{"formula": "Bi2Te3", "sg": "Pnma", "xc": "HSE06+D3", "calculated band gap [eV]": 1.00, "experiment": "Bi2Te3 (R-3m): optical gap 0.2 eV (infrared transmission and reflection)"}
{"formula": "tetragonal ordered AgCl₀.₇₅Br₀.₂₅", "sg": "I4̄2m", "xc": "r2SCANh", "calculated widest gap near the Fermi level [eV]": 2.401, "calculated gap between filled and empty levels [eV]": 2.401}
{"formula": "tetragonal ordered Sc₀.₆₂₅Al₀.₃₇₅N", "sg": "P4̄", "case": "neutral vacant scandium site (Va_Sc) (site 2 of 4), periodic cell with 32 atoms", "xc": "PBEsol", "net spin moment of the cell [μB]": 1, "largest spin moment on one atom [μB]": 0.162}
{"formula": "tetragonal intermetallic Ba₂SrIn", "sg": "P4mm", "case": "neutral barium antisite on the indium site (Ba_In), 32-atom cell, chemical potentials of the pure elements", "xc": "HSE06", "remark": "doubtful: it includes the strain energy of another functional's geometry", "formation energy [eV]": 1.35}
{"formula": "orthorhombic Co2 In1 Ni2 Sb2 Sn1", "sg": "Pmm2", "xc": "r2SCAN", "formation energy [eV/atom]": -0.05}
{"formula": "cubic RhBiS (rhodium bismuth sulfide)", "sg": "P2₁3", "case": "nickel substitutional on rhodium (Ni_Rh), with 25% nickel", "xc": "r2SCAN", "lattice constant a [Å]": 6.160, "mean distance from the doped site to its 6 nearest neighbours [Å]": 2.527, "change in volume per atom [%]": -1.220}
{"formula": "monoclinic Fe1 Sc2 Si1 Sn1", "sg": "C2/m", "case": "neutral tin antisite on the iron site (Sn_Fe), periodic cell with 30 atoms", "xc": "r2SCAN", "density of states within about 0.4 eV of the Fermi level [states/eV per atom]": 0.603}
{"formula": "AgCd2AlTe4", "sg": "I-42m", "xc": "HSE06", "calculated band gap [eV]": 1.79}
{"formula": "CoCuSn4", "sg": "P4/mmm", "case": "(101) surface, 3.6 Å film", "xc": "PBEsol", "work function [eV]": 4.27}
{"formula": "rhombohedral Sc₂InSe (scandium indium selenide)", "sg": "R3̄m", "case": "germanium substitutional on indium (Ge_In), 1/7 substitution", "xc": "LDA", "density of states within about 0.4 eV of the Fermi level [states/eV per atom]": 0.483}
{"formula": "trigonal ordered Ga₀.₅Al₀.₅As", "sg": "P3m1", "case": "neutral vacant gallium site (Va_Ga) (site 1 of 3), 48-atom cell, chemical potentials of the pure elements", "xc": "PBEsol", "remark": "doubtful", "formation energy [eV]": 3.22}
{"formula": "monoclinic TaPtSi (tantalum platinum silicide)", "sg": "P2₁/m", "xc": "r2SCAN", "bulk modulus [GPa]": 208}